formula & space group & case & theory & result & experimental value \\
\hline
trigonal PbAs₂O₆ & P3̄1m, no. 162 & - & r²SCAN & static k value 18 & - \\
monoclinic BaSn₄O₈B₂ & C2/c, no. 15 & - & r2SCAN with independent particles and HSE06's gap & IPA optical dielectric constant 4.18; difference in optical absorption threshold between polarizations 0.90 eV; photovoltaic efficiency limit for an absorber thickness of 500 nm 6.9 %; linear absorption coefficient at a wavelength of 589 nm 0.13 per μm & - \\
hexagonal GaSrAsO & P6₃mc, no. 186 & - & HSE06 & calculated smallest direct band-gap energy Eg,dir 2.15 eV & - \\
Tl6UO12 & R-3 & temperature: 300 & Boltzmann equation in PET-OMat, on a structure that the potential relaxed and DFT didn't & relative coherence contribution to the lattice thermal conductivity at room temperature (BTE, machine-learned potential) 39 %; MLIP-BTE ratio of four-phonon to total scattering for heat-conducting modes at room temperature 10 %; phonon mean-free-path at a normalised accumulated thermal conductivity of 0.5 at room temperature (Peierls–Boltzmann equation, ML interatomic potential) 6.8 nm & - \\
Zn2H2(BF4)F & Cm & - & r²SCAN & calculated bandgap energy 5.0 eV & - \\
monoclinic metavanadic acid & Cc, no. 9 & - & r²SCAN & enthalpy of formation -2.0 eV atom⁻¹ & - \\
orthorhombic ordered Ba₀.₅Sr₀.₅Hg₂ & Immm, no. 71 & - & r²SCAN & crystallographic density Dx 9.30 g cm⁻³; signed distance to the hull of all other phases (positive above) 5 meV/atom; cohesive energy 1.51 eV atom⁻¹; N(EF) 0.63 per eV per atom & - \\
Na2SiN2 & Ibam & - & r²SCAN & crystallographic density Dx 2.74 g cm⁻³; signed distance to the hull of all other phases (positive above) -22 meV/atom; cohesive energy 4.05 eV atom⁻¹ & - \\
tetragonal ordered Mg₀.₅Zn₀.₅Te & I4̄2d, no. 122 & - & r2SCAN+rVV10 & CBM effective mass 0.17 m_e & - \\
hexagonal germanium monotelluride & P6₃mc, no. 186 & - & HSE06+D3 & atomic volume 35 Å^3/atom & GeTe (Fm-3m): volume 26.81 Å³/atom (diffraction) \\
rhombohedral lanthanum monohydride & R3̄m, no. 166 & - & r2SCAN+rVV10 & highest Drude plasma frequency along any direction 3.37 eV; plasma frequency spread Δωp (max − min) 0.37 eV & - \\
Li3CuCl4 & Pm-3m & - & r²SCAN & calculated smallest direct band-gap energy Eg,dir 2.40 eV & - \\